DFT results

When Fe6TiSi6 in P6/mmm, no. 191 is calculated with PW91, the magnetic moment is 0.62 μB per atom.
When Mn2Te3 in R-3c, no. 167 ((0001)-plane biaxial strain: -1.6%) is calculated with r2SCAN, the magnetic moment is 0.00 μB per atom.
We ran r2SCAN+rVV10 on Fe2Sr3O5Br2 in I4/mmm, no. 139 ((001)-plane biaxial strain: +1.5%) (remark: not the ground state) and found that its magnetic moment is 0.80 μB per atom.
We ran HSE06 on chromium(III) telluride in R-3, no. 148 (+3.6% strain along the [0001] axis, no transverse cell relaxation) and found that its magnetic moment is 0.02 μB per atom. In the lab, unstrained Cr2Te3 (P-31c) shows a net moment of 0.8 μB/atom (from magnetisation measurements).